DFT results

We ran PBE+D3(BJ) on beta-GaSe and found that its mean atomic volume is 24.4 A^3/atom. As measured, it has a volume of 24.24 Å³/atom (diffraction).
We ran PBE on Al5NP4 (space group Imm2) (+0.8% uniaxial strain along [010]) and found that its mean atomic volume is 18.4 A^3/atom.
When rock-salt TiN (space group Fm-3m) (+1% biaxial strain in the (110) plane) is calculated with PBE, the mean atomic volume is 9.8 A^3/atom. Experiment gives unstrained TiN (Fm-3m) a volume of 9.49 Å³/atom (diffraction).
We ran PBEsol on Sn2CGe (space group P-4m2) and found that its mean atomic volume is 21.6 A^3/atom.
We ran SevenNet-l3i5 (machine-learned potential) on marcasite-type FeSe2 (under biaxial strain of +2% in the (010) plane) and found that its mean atomic volume is 17.1 A^3/atom. Experiment gives unstrained FeSe2 (Pnnm) a volume of 16.61 Å³/atom (diffraction).
We ran PBEsol on In2GaAlO6 (space group Cm) (under biaxial strain of -2% in the (001) plane) and found that its mean atomic volume is 11.4 A^3/atom.
When cubic diamond (C) (under biaxial strain of -1% in the (001) plane) is calculated with LCBOP (force field), the mean atomic volume is 5.6 A^3/atom. In the lab, unstrained C (Fd-3m) shows a volume of 5.67 Å³/atom (323 K, diffraction).
We ran PBEsol on La2TiGaO6 (space group P4/mmm) (at 5 GPa) and found that its mean atomic volume is 11.5 A^3/atom.